DFT (PBE) gives hcp Ti an elastic modulus C13 of 77.02 GPa, an elastic modulus C33 of 190.3 GPa, an elastic modulus C44 of 41.74 GPa, a Poisson's ratio (Voigt–Reuss–Hill average) of 0.333, a polycrystalline longitudinal sound velocity of 6.094 km/s and a polycrystalline transverse sound velocity of 3.047 km/s. When it is measured, the C13 is 68 GPa (hcp, 4 K), the C33 is 181 GPa (α (hcp), single crystal, 298 K), the C44 is 47 GPa (hcp, single crystal), the Poisson's ratio is 0.321 (hcp), the longitudinal speed of sound is 6.07 km/s (polycrystal, 295 K) and the transverse speed of sound is 3.1 km/s (iodide titanium crystal bar).

r2SCAN meta-GGA gives TiCoIr (Imma) a mean density of states in a window of roughly ±0.2 eV centred on EF of 1.268 states/eV per atom.